Crystal; Space group; Case; Functional; Remark; Result; observed
In2Al3P2As3; R3m, rhombohedral; -; DFT-PBEsol; -; volume per atom 23.9 Å³/atom; -
PrBi2O4Br; P4/mmm, tetragonal; -; DFT-r2SCAN; doubtful: it includes the strain energy of another functional's geometry; formation energy -2.16 eV per atom; -
rhombohedral lithium metaniobate; R3c, rhombohedral; [11-20] axis strained uniaxially by -0.5%; DFT-PBE; without LO-TO splitting; top zone-centre optical mode 859 cm-1; unstrained LiNbO3 (R-3): highest zone-centre phonon 738 cm⁻¹ (powder, Raman scattering)
CsPbBrCl2; P4/mmm; -; DFT-PBE; -; formation energy -1.51 eV per atom; -
PbGe; P63/mmc, hexagonal; -; DFT-PBEsol; -; "DOS near EF (about ±0.2 eV) 0.524 states/eV per atom; mean Fermi velocity ⟨vF⟩ 10.45 10⁵ m/s; energy relative to the I-4m2 phase 18.69 meV per atom"; -
Al3PAsSb; Cm, monoclinic; -; GW (G0W0@PBE); -; theoretical direct gap Eg,dir 1.527 eV; -
PtPdSi; F-43m, cubic; at the lattice parameters of PtCoSi; PET-OMat-S (machine-learned potential); -; "longitudinal sound velocity vl (polycrystalline) 5.556 km/s; transverse elastic wave velocity in the polycrystal 2.255 km/s; Debye temperature derived from elastic moduli 315.7 K"; -
cubic strontium hafnium oxide; -; -; DFT-HSE06; -; theoretical direct gap Eg,dir 5.809 eV; SrHfO3 (Pnma): band gap 6.1 eV (film, spectroscopic ellipsometry)